IrRhPt2 [P3m1] by PET-OMat-S (machine-learned potential) (remark: without LO-TO splitting) => highest zone-center phonon 215 cm-1
Si3C5 [P-43m] by Tersoff (force field) => volume 9.5 Å³/atom
L12 Ni3Ge [Pm-3m], at 4 GPa by r²SCAN => volume 10.8 Å³/atom
halite (NaCl), -0.75% biaxial strain in the (001) plane by PBEsol => lowest optical phonon at the zone centre (negative if imaginary) 164.9 cm⁻¹
fcc Ca [Fm-3m] by PBEsol => lattice constant a 5.455 Å, density 1.639 g/cm³, mean distance to the nearest neighbour 3.858 Å [experimental value: a = 5.588 Å (ccp, 298 K, average of several determinations), density 1550 kg/m³ (α fcc, 298 K)]
ZnSiN2 [R3m], +3% biaxial strain in the (11-20) plane by PBEsol => lattice constant a 3.112 Å, lattice constant c 15.94 Å, density 4.634 g/cm³, mean distance to the nearest neighbour 1.790 Å, shortest distance from N to its first shell of neighbours 1.668 Å, longest distance from N to its first shell of neighbours 2.185 Å
Ni3Sn2P2 [R-3m] by PBEsol => density of states within about 0.2 eV of the Fermi level 0.582 states/eV per atom, shear modulus (Hill average) 41.95 GPa, Young's modulus (Hill average) 112.5 GPa, elastic constant C11 167.6 GPa, elastic constant C12 95.43 GPa, elastic constant C13 85.69 GPa
Ti2CS [P63/mmc], -2% biaxial strain in the (0001) plane by PBEsol => strain normal to the (0001) plane 1.214 %
MoSi2-type Ti2Pd [I4/mmm], -0.75% biaxial strain in the (001) plane by MEAM (force field) (remark: doubtful: it relaxed to a cell whose proportions differ from the given one's by over 8%) => lowest optical phonon at the zone centre (negative if imaginary) 189.8 cm⁻¹
InI [Cmcm] by PET-OMAD-S (machine-learned potential) => formation energy -0.55 eV/atom [experimental value: formation enthalpy -116.3 kJ/mol (298 K)]
shandite Rh3Sn2S2 [R-3m] by r²SCAN => formation energy -0.56 eV/atom
Nb2W2CN [P4mm] by PBEsol => elastic constant C33 566.4 GPa, elastic constant C44 151.0 GPa, Drude plasma energy (mean over directions) 5.044 eV, Drude plasma energy (in the basal plane) 5.552 eV, Drude plasma energy (along c) 3.828 eV, resistivity times mean free path, ρλ (mean over directions) 12.15 10⁻¹⁶ Ω m²
Cd2SSe [P-4m2], -1% uniaxial strain along [001] by WC => theoretical band gap 0.67 eV
Ga4PN3 [P-43m] by SCAN (remark: doubtful: it includes the strain energy of another functional's geometry) => energy of mixing from GaP and GaN in the F-43m structure 220.2 meV/atom
face-centered cubic Sr by PBEsol => volume 51.9 Å³/atom [experimental value: volume 56.32 Å³/atom (diffraction)]
MoP [P-6m2] by r²SCAN => formation energy -0.71 eV/atom